Simulation summary

* SiO2 (space group I41/amd), on the lattice of GeO2: PBEsol calculated minimum direct energy gap 3.861 eV [measured: unstrained SiO2 (P42/mnm): optical gap = 8.75 eV (single crystal, 290 K, optical absorption threshold)]
* SrPbP (space group P4/nmm): r²SCAN (remark: without LO-TO splitting) highest Γ-point phonon frequency 325 cm^-1